Simulation summary

crystal, symmetry, system, functional, remark, result, expt.
Ge grown at 450 °C and doped with Tl to 10^17.7 cm⁻³, -, -, VASP (PBEsol with hybrid band edges), "in holes, at the solubility limit", log₁₀ of the upper limit on doping in cm⁻³ 13.90, -
Th₃Rh, Pnma, -, DFT-r2SCAN, -, magnetization M 0.0 μB per atom, -
LaAlGe, I4₁md, (112) surface plane, DFT-PBE, -, surface energy per unit area 0.8 J m-2, -
Br|Si3|CN with 12.5×10¹² electrons per cm², -, -, "VASP (PBE, rigid bands)", -, electric-field-induced band gap shift 21 meV; capacitance equivalent thickness 1.47 nm, -
MgAl₂Se₄, R3̄m, -, r²SCAN+rVV10, -, heat of formation -1.1 eV/atom, -
elpasolite Rb₂NaYF₆, -, -, DFT-HSE06, -, calculated minimum direct band gap 8.84 eV, -
K₄SnO₄, P1̄, -, DFT-r2SCAN, -, volume 20 A^3/atom, volume 19.83 Å³/atom (diffraction)
"WSe2: monolayer WSe2 with 1 Au, 1 F and 2 W added, and 3 Se removed, structure 62b54f", -, -, our DFT code (PBEsol), -, E − E_start -0.01 eV, -
"GaAs–AlAs mixed crystal with 40% AlAs and Be impurities at a density of 10^17.6 cm⁻³ (growth conditions: 600 °C, anion share 0.5)", -, -, VASP (PBEsol with hybrid band edges), "in holes, at the solubility limit", log₁₀ of the upper limit on doping in cm⁻³ 18.75, -
half-Heusler ThRhSb, -, -, DFT-HSE06, -, calculated minimum direct band gap 1.66 eV, -
BaCu, Pnma, -, DFT-r2SCAN, -, heat of formation 0.0 eV/atom, -
CsCl-type FeRh, -, -, r²SCAN+rVV10, -, heat of formation -0.2 eV/atom, -
InTaN2, R-3m, -, DFT-r2SCAN, -, volume 14 A^3/atom, -
TlSbO₂, C2/c, -, DFT-HSE06, -, calculated minimum direct band gap 2.91 eV, -
Mn₄CuSn₂Sb₂, Pmm2, -, DFT-r2SCAN, -, magnetization M 1.6 μB per atom, -
α-Sn, Fd-3m, -, DFT-PBE, -, volume 37 A^3/atom, volume 34.19 Å³/atom (diffraction)